{"formula": "Ta4Os2B3", "sg": "Pmma, no. 51", "xc": "GGA-PBE", "V/N [Å^3/atom]": 13}
{"formula": "RbNaMg2H6", "sg": "P4/mmm, no. 123", "xc": "r²SCANh", "calculated band-gap energy [eV]": 3.9}
{"formula": "Li3RhZn2", "sg": "P4/mmm, no. 123", "case": "spin polarization neglected", "xc": "r²SCAN", "density ρ [g/cm3]": 4.43, "crystal binding energy relative to isolated atoms [eV atom⁻¹]": 2.43, "density of states at the Fermi energy [per eV per atom]": 0.31}
{"formula": "MnSeO3", "sg": "Pnma, no. 62", "xc": "r²SCAN+U fit to orders", "magnon bandwidth W from a fit to the energies of magnetic configurations [meV]": 6, "Weiss constant from a fit to ordered spin states [K]": -55, "magnon velocity from energy mapping [km/s]": 2.1, "mean-field Néel temperature T_N from energy mapping [K]": 53, "lab value": "Curie-Weiss temperature = -80 K (orthorhombic, distorted perovskite type)"}
{"formula": "Cs2P2S6", "sg": "Immm, no. 71", "xc": "G0W0 with spin-orbit coupling", "calculated band-gap energy [eV]": 4.0}
{"formula": "LaFeN2", "sg": "P3121", "xc": "r²SCAN", "magnetic moment per atom [μB per atom]": 0.0}
{"formula": "YCuTeSe", "sg": "P3m1, no. 156", "xc": "r²SCAN", "density ρ [g/cm3]": 5.89, "crystal binding energy relative to isolated atoms [eV atom⁻¹]": 4.41}
{"formula": "matlockite-type SrClF", "xc": "DD-r²SCANH with spin-orbit coupling", "calculated band-gap energy [eV]": 9.2}
{"formula": "LiIn2SbO6", "sg": "Pmn21, no. 31", "xc": "r²SCAN", "magnetic moment per atom [μB per atom]": 0.0}
{"formula": "NiOsSe4", "sg": "P21/c", "xc": "r²SCAN", "formation energy per atom [eV atom⁻¹]": -0.3}
{"formula": "NaCuV2O6", "sg": "C2/c, no. 15", "xc": "r²SCAN", "V/N [Å^3/atom]": 12}
{"formula": "Li4BiS2Br3", "sg": "P3m1, no. 156", "xc": "r²SCAN with spin-orbit coupling", "VBM spin splitting (r2SCAN) [meV]": 6, "CB-edge spin splitting Δ_c from r2SCAN [meV]": 53, "Rashba parameter at the conduction band minimum (r2SCAN) [eV Å]": 0.83, "fraction of the CBM spin texture along a single axis (r2SCAN) [%]": 50, "r2SCAN overall share of conduction-band-edge spins along a single axis [%]": 50}
{"formula": "K2Tl3I7", "sg": "P2/m", "xc": "HSE", "calculated band-gap energy [eV]": 1.6}
{"formula": "Sc3MnSi6", "sg": "Cmcm, no. 63", "xc": "GGA-PBE", "formation energy per atom [eV atom⁻¹]": -0.6}
{"formula": "SnBr2", "sg": "Pnma", "xc": "HSE", "calculated band-gap energy [eV]": 3.1, "lab value": "band gap = 3.4 eV (powder, 300 K, diffuse reflectance)"}
{"formula": "Cu2Mn3O8", "sg": "C2/m", "xc": "r²SCAN", "formation energy per atom [eV atom⁻¹]": -1.6}